DFT results

With PET-OMAD-S (machine-learned potential), we obtain for Na$_2$Cd$_3$SeS$_3$ (R3m, #160) a Hill shear modulus of 13.99 GPa, an E$_{Hill}$ of 37.50 GPa, a highest zone-center phonon frequency of the computed cell of 327.4 cm^-1 and a Na$_2$Cd$_3$S$_4$–Na$_2$Cd$_3$Se$_4$ mixing energy (P$\bar{4}$3m endmembers as reference) of 0.238 meV per atom.

Calculations on intermetallic Li$_2$AgIn$_2$ (R3m, #160) with PET-MAD-S 1.6 (machine-learned potential) yield a Hill shear modulus of 16.96 GPa, an E$_{Hill}$ of 45.35 GPa, a highest zone-center phonon frequency of the computed cell of 310.6 cm^-1, a polycrystalline Poisson's ratio ν (Hill average) of 0.337, an aggregate compressional wave velocity V$_P$ of 3.346 km s⁻¹ and an aggregate shear-wave velocity V$_S$ of 1.657 km s⁻¹.

Calculations on Ba$_2$Mg$_3$HfZrCo$_2$ (Pm, #6) with PET-OMat-S (machine-learned potential) yield a Hill shear modulus of 19.87 GPa, an E$_{Hill}$ of 50.87 GPa, a highest zone-center phonon frequency of the computed cell of 223.3 cm^-1, a Ba$_2$Mg$_3$Zr$_2$Co$_2$–Ba$_2$Mg$_3$Hf$_2$Co$_2$ mixing energy (P2/m endmembers as reference) of 0.357 meV per atom, a polycrystalline Poisson's ratio ν (Hill average) of 0.280 and an aggregate compressional wave velocity V$_P$ of 3.480 km s⁻¹.

With MACE-MPA-0 (machine-learned potential), we obtain for HfTiWVO$_8$ (Pm, #6) a Hill shear modulus of 20.47 GPa, an E$_{Hill}$ of 57.77 GPa, a highest zone-center phonon frequency of the computed cell of 929.2 cm^-1, a polycrystalline Poisson's ratio ν (Hill average) of 0.411, an aggregate compressional wave velocity V$_P$ of 5.646 km s⁻¹ and an aggregate shear-wave velocity V$_S$ of 2.195 km s⁻¹.

With PET-OMAD-S (machine-learned potential), we obtain for Hf4AgZnGa6 (C2/m) a Hill shear modulus of 71.04 GPa, an E$_{Hill}$ of 177.9 GPa and a highest zone-center phonon frequency of the computed cell of 304.8 cm^-1.

Calculations on the hafnium zirconium tantalum nitride HfZr$_2$Ta$_3$N$_6$ (P$\bar{6}$2m, #189) with PET-OMAD-S (machine-learned potential) yield a Hill shear modulus of 151.4 GPa, an E$_{Hill}$ of 383.0 GPa, a highest zone-center phonon frequency of the computed cell of 659.2 cm^-1 and a ZrTaN$_2$–HfTaN$_2$ mixing energy (P$\bar{6}$m2 endmembers as reference) of -0.889 meV per atom.

With SevenNet-0 (machine-learned potential), we obtain for HfZr$_2$Si$_3$O$_{12}$ (P2, #3) a Hill shear modulus of 24.47 GPa, an E$_{Hill}$ of 62.72 GPa, a highest zone-center phonon frequency of the computed cell of 1049 cm^-1, a HfSiO$_4$–ZrSiO$_4$ mixing energy (P2 endmembers as reference) of -0.807 meV per atom, a polycrystalline Poisson's ratio ν (Hill average) of 0.281 and an aggregate compressional wave velocity V$_P$ of 4.747 km s⁻¹.

Calculations on SnGeSi$_2$O$_8$ (P1, #1) with MACE-MPA-0 (machine-learned potential) yield a Hill shear modulus of 23.20 GPa, an E$_{Hill}$ of 57.53 GPa, a highest zone-center phonon frequency of the computed cell of 1122 cm^-1 and a GeSiO$_4$–SnSiO$_4$ mixing energy (C2 endmembers as reference) of -7.081 meV per atom.

Calculations on intermetallic Zn$_2$Al$_3$ (Immm, #71) with PET-MAD-S 1.6 (machine-learned potential) yield a Hill shear modulus of 29.50 GPa and an E$_{Hill}$ of 77.18 GPa.

With PET-OMat-S (machine-learned potential), we obtain for WMo2C3 (P-6m2) a Hill shear modulus of 240.1 GPa, an E$_{Hill}$ of 588.0 GPa, a C$_{11}$ of 642.6 GPa, a C$_{12}$ of 193.4 GPa, a C$_{13}$ of 169.6 GPa and a C$_{33}$ of 874.8 GPa.

Calculations on Si$_5$Ge$_3$ (P$\bar{4}$3m, #215) with GFN1-xTB (tight binding) yield a Hill shear modulus of 40.80 GPa, an E$_{Hill}$ of 104.4 GPa, an enthalpy of mixing ΔH$_{mix}$ with respect to pure Fd$\bar{3}$m silicon and Fd$\bar{3}$m germanium of -67.08 meV per atom, a polycrystalline Poisson's ratio ν (Hill average) of 0.280, a H$_V$ (empirical estimate) of 6.161 GPa and an aggregate compressional wave velocity V$_P$ of 6.401 km s⁻¹.

Calculations on Ba$_2$SrZr$_2$SnO$_9$ (P3m1, #156) with rigid-ion Morse (force field) yield a Hill shear modulus of 97.09 GPa, an E$_{Hill}$ of 244.7 GPa, a highest zone-center phonon frequency of the computed cell of 913.7 cm^-1 and a Ba$_2$SrZr$_3$O$_9$–Ba$_2$SrSn$_3$O$_9$ mixing energy (P$\bar{3}$m1 endmembers as reference) of -0.245 meV per atom.

With MACE-MPA-0 (machine-learned potential), we obtain for In$_6$Al$_2$SbAs$_7$ (Amm2, #38) a Hill shear modulus of 22.49 GPa, an E$_{Hill}$ of 59.25 GPa, a highest zone-center phonon frequency of the computed cell of 325.8 cm^-1, an In$_3$AlSb$_4$–In$_3$AlAs$_4$ mixing energy (Pmm2 endmembers as reference) of 7.290 meV per atom, a polycrystalline Poisson's ratio ν (Hill average) of 0.317 and a H$_V$ (empirical estimate) of 3.395 GPa.

Calculations on ScInGeSiO$_7$ (P1, #1) with GGA-PBEsol yield a Hill shear modulus of 55.19 GPa, an E$_{Hill}$ of 146.8 GPa, a highest zone-center phonon frequency of the computed cell of 1059 cm^-1, an In$_2$GeSiO$_7$–Sc$_2$GeSiO$_7$ mixing energy (Cm endmembers as reference) of 2.443 meV per atom, a polycrystalline Poisson's ratio ν (Hill average) of 0.330 and an aggregate compressional wave velocity V$_P$ of 6.878 km s⁻¹.

With MACE-MPA-0 (machine-learned potential), we obtain for the copper aluminum oxide CuAl$_5$O$_8$ (Pmna, #53) a Hill shear modulus of 87.90 GPa, an E$_{Hill}$ of 230.8 GPa and a highest zone-center phonon frequency of the computed cell of 736.9 cm^-1.

With MACE-MPA-0 (machine-learned potential), we obtain for Cd$_2$TeSe (P$\bar{4}$m2, #115) a Hill shear modulus of 12.67 GPa, an E$_{Hill}$ of 34.02 GPa, a CdTe–CdSe mixing energy (F$\bar{4}$3m endmembers as reference) of 16.59 meV per atom, a polycrystalline Poisson's ratio ν (Hill average) of 0.343, an aggregate compressional wave velocity V$_P$ of 3.138 km s⁻¹ and an aggregate shear-wave velocity V$_S$ of 1.536 km s⁻¹.

Calculations on the hafnium titanium vanadium nitride HfTiVN$_3$ (P3m1, #156) with PET-OMat-S (machine-learned potential) yield a Hill shear modulus of 137.3 GPa, an E$_{Hill}$ of 345.4 GPa, a C$_{11}$ of 390.5 GPa, a C$_{12}$ of 132.9 GPa, a C$_{13}$ of 171.2 GPa and a C$_{33}$ of 414.7 GPa.

Measurements on GaN (F-43m) find a C11 of 285 GPa (4.7 K, picosecond acoustics). Measurements on GaN (F-43m) find a Young's modulus of 293 GPa (film, Berkovich nanoindentation), a C12 of 149 GPa (film, 515 nm, 295 K, surface Brillouin scattering) and a C44 of 157.7 GPa (film, 515 nm, 295 K, surface Brillouin scattering). Measurements on GaN (P63mc) find a shear modulus of 120 GPa (isotropic average) and a Poisson's ratio of 0.23 (biaxial strain, survey of literature data, x-ray lattice strain). With SevenNet-l3i5 (machine-learned potential), we obtain for cubic GaN a Hill shear modulus of 89.34 GPa, an E$_{Hill}$ of 229.1 GPa, a C$_{11}$ of 241.2 GPa, a C$_{12}$ of 142.1 GPa, a C$_{44}$ of 132.5 GPa and a polycrystalline Poisson's ratio ν (Hill average) of 0.282.

Calculations on Os$_2$P$_2$NCl (Pc, #7) with DFT-LDA yield a Hill shear modulus of 123.6 GPa and an E$_{Hill}$ of 311.6 GPa.

Calculations on SiSe2 (I-42d) with SevenNet-l3i5+D3(BJ) (machine-learned potential) yield a Hill shear modulus of 17.41 GPa, an E$_{Hill}$ of 42.62 GPa, a C$_{11}$ of 45.29 GPa, a C$_{12}$ of 5.34 GPa, a C$_{13}$ of 23.33 GPa and a C$_{33}$ of 43.00 GPa.

Calculations on intermetallic MoW$_2$Sn$_6$ (C222, #21) with PET-OMAD-S (machine-learned potential) yield a Hill shear modulus of 68.66 GPa, an E$_{Hill}$ of 177.3 GPa, a highest zone-center phonon frequency of the computed cell of 211.2 cm^-1, a MoSn$_2$–WSn$_2$ mixing energy (P6222 endmembers as reference) of -0.756 meV per atom, a polycrystalline Poisson's ratio ν (Hill average) of 0.291 and an aggregate compressional wave velocity V$_P$ of 4.532 km s⁻¹.

Calculations on Sn3GeSi8 (C2) with PET-OMAD-S (machine-learned potential) yield a Hill shear modulus of 35.65 GPa, an E$_{Hill}$ of 91.31 GPa, a highest zone-center phonon frequency of the computed cell of 445.3 cm^-1, a GeSi$_2$–SnSi$_2$ mixing energy (I$\bar{4}$m2 endmembers as reference) of 6.877 meV per atom, a polycrystalline Poisson's ratio ν (Hill average) of 0.281 and a H$_V$ (empirical estimate) of 5.383 GPa.

Calculations on PbCdSSe (R3m, #160) with PET-OMAD-S (machine-learned potential) yield a Hill shear modulus of 24.90 GPa, an E$_{Hill}$ of 65.97 GPa, a C$_{11}$ of 93.61 GPa, a C$_{12}$ of 48.01 GPa, a C$_{13}$ of 47.24 GPa and a C$_{33}$ of 91.84 GPa.

Calculations on the ruthenium cobalt silicide RuCoSi$_2$ (P2$_1$, #4) with PET-OMat-S (machine-learned potential) yield a Hill shear modulus of 94.81 GPa, an E$_{Hill}$ of 246.3 GPa, a polycrystalline Poisson's ratio ν (Hill average) of 0.299, an aggregate compressional wave velocity V$_P$ of 6.682 km s⁻¹, an aggregate shear-wave velocity V$_S$ of 3.580 km s⁻¹ and a Debye temperature derived from elastic moduli of 518.0 K.